First-principles data

When CsK4CuO2S (space group No. 123) (constrained to the RbK4CuO2S lattice) is calculated with r2SCAN+D3(BJ), the theoretical min. direct gap is 1.656 eV.
We ran DFT-HSE06 on In2Ga2BAs5 (space group No. 119) and found that its theoretical min. direct gap is 0.559 eV.
When Mg3Zn3S2Se4 (space group No. 8) (-1% uniaxial strain parallel to [010]) is calculated with DFT-HSE06, the theoretical min. direct gap is 2.979 eV, the energy difference ΔE with respect to the unstrained lattice is 0.492 meV atom⁻¹ and the uniaxial stress (+ tensile, − compressive) is -0.669 GPa.
We ran DFT-r2SCAN on In2Ga3As4Sb (space group I-4m2) (remark: doubtful: the gap is so narrow that the bands may be crossed or inverted) and found that its theoretical min. direct gap is 0.106 eV.
When Rb2AgAlBr6 (space group No. 225) is calculated with DFT-PBEsol, the theoretical min. direct gap is 1.019 eV.
In experiments on unstrained Si (phase not stated), the smallest direct gap is 3.4 eV (4.2 K, at Γ point). We ran DFT (LDA) on hexagonal diamond Si (space group P63/mmc) (+1.5% shear strain between [1-100] and [0001]) and found that its theoretical min. direct gap is 0.967 eV.
In the lab, unstrained Bi2Se2Te (alloy, R-3m) shows a band gap of 0.25 eV (ARPES at 10-80 K). When tetradymite-type Bi2Se2Te (ε_biax = -1.5% in the (0001) plane) is calculated with HSE06+D3(BJ), the theoretical min. direct gap is 1.083 eV, the energy difference ΔE with respect to the unstrained lattice is 3.583 meV atom⁻¹ and the average in-plane stress (tensile positive) is -1.345 GPa.
When ordered Mg0.5Hg0.5Te0.5Se0.5 (space group No. 8) is calculated with DFT-PBEsol, the theoretical min. direct gap is 0.517 eV.
When RbMg4Bi3 (space group No. 123) is calculated with DFT-HSE06, the theoretical min. direct gap is 1.075 eV and the directionally averaged hole effective mass (harmonic mean) is 0.442 mₑ.
We ran DFT (LDA) on ordered InP0.8Sb0.2 (space group No. 119) and found that its theoretical min. direct gap is 0.154 eV.
When NaAg4Br5 (space group No. 139) is calculated with GFN1-xTB (tight binding), the theoretical min. direct gap is 2.491 eV.
In experiments on unstrained ThNF (R-3m), the band gap is 3.0 eV (approximate experimental value). When ThNF (space group R-3m) (+0.75% biaxial strain in the (0001) plane) is calculated with TPSS, the theoretical min. direct gap is 2.291 eV.